Computed values

| Formula | Space group | Case | Theory | Computed bandgap [eV] | experiment |
|---|---|---|---|---|---|
| orthorhombic Ti<sub>2</sub>SiGe | Pmmm | +4.5% shear strain between [010] and [001] | WC | 0.00 | - |
| MnSiN2 | Pna21 | - | HSE03 | 3.71 | band gap = 3.5 eV (powder, diffuse reflectance) |